Simulation summary

r²SCAN+rVV10 predicts that FrI3Pb (space group Pnma) has a ρ of 5.92 g/cm^3 and an energy above the lowest-energy combination of other phases of -24 meV/atom.
r²SCAN gives AlInTe3 (space group Cm) a V/N of 40.0 Å3/atom.
r²SCAN predicts that AlCCo4Mn3 (space group Pmmm) has a maximum atomic magnetic moment μ_max of 3.04 Bohr magnetons, a magnetic polarization J of 1.55 T, a spin polarization ratio at the Fermi energy (absolute value) of 14 % and an energy of the lowest non-ferromagnetic order relative to the ferromagnetic state of 64 meV per magnetic atom.
HSE06 predicts that copper germanium selenide (space group Cc) has a V/N of 21.9 Å3/atom. In experiments on it, the volume is 21.48 Å³/atom (293 K, diffraction).